HgGeH6 (Fm-3m, cubic) | SevenNet-l3i5 (machine-learned potential) | lowest zone-center optical phonon frequency (negative if imaginary): -88.33 cm⁻¹
Ga2Hf5C3 (R-3m, rhombohedral) | DFT (PBEsol) | volume: 15.2 Å³ per atom
C6H8O2 (C2/c) | r2SCAN+D3(BJ) (remark: doubtful: two programs disagree under rVV10) | volume: 8.7 Å³ per atom; vs lab value: volume 9.31 Å³/atom (150 K, diffraction)
GaSeS (Pmna, orthorhombic) | TASK | electron effective mass m*: 1.01 m_e
chalcopyrite zinc silicon arsenide, -3.6% (110) biaxial strain | DFT (PBEsol) | calculated minimum vertical band gap: 0.450 eV; vs lab value: unstrained ZnSiAs2 (I-42d): smallest direct gap 2.13 eV (300 K, A transition, electroreflectance)
Ti3Ni2Al (P4/mmm) | DFT (PBEsol) | volume: 14.0 Å³ per atom
CFN (I4mm, tetragonal) | r2SCAN+D4 (remark: doubtful) | hole effective mass (harmonic mean over directions): 3.978 m_e
Co6Hf2B (Fm-3m, cubic), -0.75% (001) biaxial strain | MACE-MPA-0 (machine-learned potential) | E(ε) − E(0): 1.163 meV per atom | average in-plane stress (tensile positive): -2.090 GPa
SnCuO2 (Imma, orthorhombic) | DFT (LDA) (remark: not the ground state) | total magnetic moment per atom: 0.00 Bohr magnetons per atom
CsBaP (P4/nmm) | hybrid DFT (HSE06) | volume: 43.2 Å³ per atom
C5H7Br2N5 (Pnma) | rVV10 | volume: 11.7 Å³ per atom
Ir7Ni (I4/mmm, tetragonal) | DFT (PBEsol) | volume: 13.7 Å³ per atom